Computed values

Ti4IrRh (space group P4/mmm, #123), (101) surface, 5.8 Å slab | HSE06 hybrid DFT (remark: doubtful: it includes the strain energy of another functional's geometry) | surface energy: 2.59 J/m2
MnNiCo6B4 (space group Amm2, #38) | r2SCAN meta-GGA | volume: 8.8 Å³/atom
MgScCo4B4 (space group P4/mmm, #123), neutral B_{Co}, 40-site supercell | TASK | density of states within about 0.4 eV of the Fermi level: 0.411 states/eV per atom
Cr2Pt6B (space group Fm-3m, #225), (111) surface, 9.2 Å slab | r2SCAN meta-GGA | surface energy: 1.75 J/m2
Li2ClBr (space group P-4m2, #115), Te_{Br}, 1-in-8 replacement | DD-PBE0 | computed widest gap near the Fermi level: 3.233 eV | computed gap between filled and empty levels: 2.646 eV | net spin moment of the cell: 1 μB | largest spin moment on one atom: 0.572 μB
Föppl-structure LiO, Ni_{Li} (site 2 of 2), 1-in-16 replacement | HISS | computed gap between filled and empty levels: 2.914 eV | net spin moment of the cell: 1 μB | largest spin moment on one atom: 1.526 μB
BaPt4Pd8 (space group C2/m, #12) | r2SCAN meta-GGA | lattice constant a: 10.59 Å | lattice constant b: 9.183 Å | lattice constant c: 5.284 Å
TiRuFeGe (space group F-43m) | PET-OMat-S (machine-learned potential) | bulk modulus: 216 GPa
KInSbH (space group R3m, #160), (11-20) surface, 11.3 Å slab | HSE06 hybrid DFT | electron affinity: 2.46 eV
BaCoP2O7 (space group P-1, #2) | r2SCAN+rVV10 | largest spin moment on one atom: 2.632 μB
wolframite-type MgMoO4, Ga_{Mg}, 1-in-4 replacement | r2SCAN meta-GGA | computed widest gap near the Fermi level: 2.469 eV | computed gap between filled and empty levels: 0.000 eV [lab value: undoped MgMoO4 (C2/m): band gap = 4.97 eV (single crystal, optical absorption edge)]
GeSi2 (space group P2/m), neutral Ge vacancy (site 1 of 2), 48-atom cell | HSE06 hybrid DFT | computed widest gap near the Fermi level: 0.316 eV | computed gap between filled and empty levels: 0.000 eV